| compound | symmetry | system | method | V/N [A^3/atom] | expt. |
|---|---|---|---|---|---|
| monoclinic Zn<sub>3</sub>PCl<sub>3</sub> | #6 | - | HSE06 | 25.0 | - |
| orthorhombic SiS<sub>2</sub> | #33 | - | r2SCAN | 22.2 | SiS2 (I-42d): volume = 21.34 Å³/atom (diffraction) |
| AuInTe2 | P-4m2 | - | r2SCAN | 33.3 | - |
| cubic magnesium cadmium aluminum oxide MgCdAl<sub>4</sub>O<sub>8</sub> | #216 | - | PBEsol+D4 | 9.9 | - |
| RuScK2O6 | Fm-3m, No. 225 | - | PBEsol | 12.5 | - |
| orthorhombic Ge<sub>2</sub>ZrTiO<sub>8</sub> | #35 | - | HSE06 | 10.4 | - |
| rhombohedral Ga<sub>2</sub>TeS | #160 | - | r2SCAN+rVV10 | 26.0 | - |
| orthorhombic CsPSSe<sub>2</sub> | #71 | - | HSE06 | 35.9 | - |
| gallium arsenide GaAs | - | +4.5% uniaxial strain along [001] | Tersoff (force field) | 23.1 | unstrained GaAs (F-43m): volume = 22.59 Å³/atom (diffraction) |
| tetragonal GeNi<sub>3</sub>Si<sub>2</sub> | #99 | - | mBEEF | 12.4 | - |
| orthorhombic cesium lanthanum lutetium fluoride CsLaLuF<sub>7</sub> | #38 | - | SevenNet-0 (machine-learned potential) | 19.2 | - |
| monoclinic ScGe<sub>2</sub>SbSe<sub>5</sub> | #8 | - | r2SCAN | 25.4 | - |